Calculations on Mg4SiGeO8 [F-43m] with MACE-MPA-0+D3(BJ) (machine-learned potential) yield a bulk modulus B of 164 GPa.

Calculations on AlAu2Cd [No. 123] with DFT (PBEsol) yield a mean ρ0 × λ over crystal directions of 10.71 10⁻¹⁶ Ω m², a ρλ figure of merit for basal-plane transport of 10.64 10⁻¹⁶ Ω m², a ρλ along the c-axis of 10.84 10⁻¹⁶ Ω m² and a Poisson's ratio νH in the Hill approximation of 0.426.

Calculations on Al2NiIr2FeTi2 [No. 115] with r2SCAN-L yield a formation energy per atom of -0.8 eV atom⁻¹.

Calculations on InAl4Sb5 [R3m] with PET-OMat-S (machine-learned potential) yield a lowest optical phonon frequency at Γ (imaginary shown as negative) of 29.07 cm^-1, a mean κ_lat (T = 300 K) of 12.95 W m⁻¹ K⁻¹, a phonon thermal conductivity perpendicular to the c-axis at 300 K of 15.44 W m⁻¹ K⁻¹, a lattice thermal conductivity in the c direction at 300 K of 7.956 W m⁻¹ K⁻¹ and a Tr(κL)/3 at 300 K with zero isotopic mass variance of 13.13 W m⁻¹ K⁻¹.

With WC, we obtain for CdLiCsSe2 [No. 119] a calculated minimum direct band gap of 1.559 eV.

With rMS-RPBEl, we obtain for CdPt2Ba [No. 166] a calculated bandgap energy of 0.0 eV.

With PBEsol+DMFT, we obtain for MoTaNb2 [No. 35] a maximum long-time d-shell magnetic moment in the paramagnetic phase of 0.123 Bohr magnetons, a largest instantaneous d-shell moment m_inst of 1.746 Bohr magnetons and a m*/m_band of 1.078.

Calculations on Ba2Er2O5 [C2/m] (+1.5% biaxial strain in the (010) plane) with rigid-ion Morse (force field) yield a mean atomic volume of 17 Å3/atom.

With DFT (r2SCAN), we obtain for AuAgAl2 [P4/mmm] (remark: doubtful) a Fermi-surface average of vF of 10.63 10⁵ m/s.

Calculations on ZnMgCdTe3 [No. 9] with DFT (r2SCAN) yield a ρ of 4.994 g/cm^3, a nearest-neighbor distance averaged over all atoms of 2.707 Å, a lattice constant a of 7.803 Å, a cell parameter along the b axis of 13.56 Å, a unit-cell edge length c of 7.785 Å and a β angle of the conventional unit cell of 109.2 °.

With GLLB-SC, we obtain for Ba3S2Se [P-3m1] an electron band mass of 0.46 m0.

Calculations on RuSeF [No. 156] (in the RuSF lattice) with DFT (r2SCAN) yield a maximum site-projected spin moment of 0.863 Bohr magnetons.

With DFT (r2SCAN), we obtain for B2AsSb [R3m] (+3% uniaxial strain along [1-100]) an average strain perpendicular to the loading direction of -0.385 %.

Calculations on SrRaSTe [No. 160] (+3% [0001] uniaxial strain, lateral dimensions fixed) with DFT (r2SCAN) yield a low-frequency dielectric constant of 13.

Calculations on LaZnSi3 [I-4m2] with DFT (PBEsol) yield a formation energy per atom of -0.3 eV atom⁻¹.

Calculations on TiSnO4 [I-4m2] with MACE-MPA-0 (machine-learned potential) yield a mean atomic volume of 13 Å3/atom.

With DFT (PBEsol), we obtain for Rb2K2Cs4Se3S [No. 42] a polycrystalline transverse sound velocity of 1.270 km/s and a Debye temperature from elastic constants of 121.4 K.

Calculations on Ga2InBSb4 [No. 6] with DFT (r2SCAN) yield a lowest optical phonon frequency at Γ (imaginary shown as negative) of 34.97 cm^-1.

Calculations on Cu2Ir [No. 164] with DFT (r2SCAN) yield a ρ of 13.96 g/cm^3, a nearest-neighbor distance averaged over all atoms of 2.549 Å, a lattice constant a of 2.639 Å, a unit-cell edge length c of 6.294 Å and an average distance from the Ir site to its 12 nearest neighbors of 2.638 Å.

Calculations on tungsten diphosphide [No. 12] (+3% [100] uniaxial strain, lateral dimensions fixed) with DFT (PBEsol) (remark: without LO-TO splitting) yield an ω_max(Γ) of 444 cm^-1. In experiments on unstrained WP2 (C2/m), the highest zone-centre phonon is 508 cm⁻¹ (single crystal, Raman scattering).

Calculations on Al2Si2SO5 [No. 8] with AM05 yield a calculated bandgap energy of 4.4 eV.

With hybrid DFT (HSE06), we obtain for In4Ni [No. 221] (remark: doubtful: it includes the strain energy of another functional's geometry) a formation energy per atom of -0.1 eV atom⁻¹.

With r2SCAN+D3(BJ), we obtain for antiperovskite SnCa3O [No. 221] (under biaxial strain of +0.75% in the (110) plane) an energy difference ΔE with respect to the unstrained lattice of 1.167 meV/atom and an average in-plane stress (σxx + σyy)/2 (tensile > 0) of 1.119 GPa.

With DFT (PBEsol), we obtain for AlScN2 [No. 160] (under biaxial strain of -2% in the (11-20) plane) an energy difference ΔE with respect to the unstrained lattice of 9.999 meV/atom and an average in-plane stress (σxx + σyy)/2 (tensile > 0) of -6.292 GPa.